| crystal | space group | expt. | method | cell volume per atom [A^3/atom] |
|---|---|---|---|---|
| BiFe₃Ti₂Sb | Fd3̄m, #227 | - | GGA-PBEsol | 15.3 |
| Bi₂Pb₃Si₃O₁₂ | P2₁, #4 | - | r²SCAN | 15.0 |
| AgNaF₄ | I4/mcm, #140 | volume 13.50 Å³/atom (diffraction) | GGA-PBEsol | 13.5 |
| TlAgB2Se4 | P2/m | - | r2SCAN+rVV10 | 22.6 |
| Bi₂Ba₂O₅ | P2₁/m, #11 | - | GGA-PBE | 22.4 |
| NiYSi₂ | Immm, #71 | - | r²SCAN | 16.2 |
| TiZnCu₂Se₄ | I4̄, #82 | - | r2SCAN+rVV10 | 21.7 |
| Cr₂Rb₉P₄H₅ | C2/m, #12 | - | r2SCAN+rVV10 | 28.4 |